eulytine (Bi4Si3O12), on the r2SCAN+D4 structure | DFT-r2SCAN | ε_inf 3.96
tetragonal Co2B [No. 140] | DFT-HSE06 | site-resolved spin magnetic moment of Co 1.82 Bohr magnetons [measured: ordered moment = 0.8 μB (tetragonal CuAl2-type, for Co)]
orthorhombic TiOCl [No. 59] | rVV10 | site-resolved spin magnetic moment of Ti 0.00 Bohr magnetons
Bi2ZnB2O7 [Pba2] | HSE06+D3 | C33 192 GPa | C44 62.9 GPa | C66 50.9 GPa
chalcopyrite ZnSnP2 | RPBE | ε_inf 12.4 [measured: electronic permittivity = 8.08 (chalcopyrite, 300 K)]
orthorhombic BaFe2Se3 [No. 62] | r2SCAN+D4 | longitudinal velocity of sound 3.43 km s⁻¹ | speed of sound (shear) 1.88 km s⁻¹ | Debye temperature 212 K [measured: Debye temperature = 183 K (polycrystal, calorimetric, T^3 term of a T^3 + T^5 fit to low-temperature heat capacity)]
SrAl2O4 [P21] | PBE0 | average volume per atom 14 Å³ per atom [measured: volume = 13.71 Å³/atom (diffraction)]
CaV2O6 [C2/m] | DFT-r2SCAN | theoretical bandgap 3.2 eV
scheelite CaWO4 | RPBE (remark: of the electrons alone, at long wavelengths) | RI 1.89 | linear birefringence 0.00965 [measured: refractive index = 1.92 (at 430 nm), size of the birefringence = 0.016 (scheelite, single crystal, at 589 nm)]
hexagonal Sc5Ga3 [No. 193] | MS2 | E_form -0.6 eV atom⁻¹ [measured: formation enthalpy = -475.2 kJ/mol (powder, 298 K, direct synthesis calorimetry)]
chalcopyrite ZnSiAs2 [No. 122] | r2SCAN+D4 | static ε_r 12
monoclinic K2EuSiSe5 [No. 14] | rVV10 | lattice parameter a 11.798 Å | b lattice parameter 9.876 Å | lattice constant c 8.862 Å | unit-cell angle β 90.10 °
yttrium gallium garnet (Y3Ga5O12) | vdW-DF2 | E_form -2.7 eV atom⁻¹
orthorhombic IrSe2 [No. 62] | AM05 | E_form -0.3 eV atom⁻¹
orthorhombic InVO4 [No. 63] | PBE0 | C33 152 GPa | C44 50.1 GPa | C66 38.4 GPa
GdScS3 [Pnma] | revPBE | lattice parameter a 7.097 Å | b lattice parameter 9.650 Å | lattice constant c 6.495 Å [measured: a = 7.036, b = 9.457, c = 6.383 Å (diffraction, on the paper's own axes)]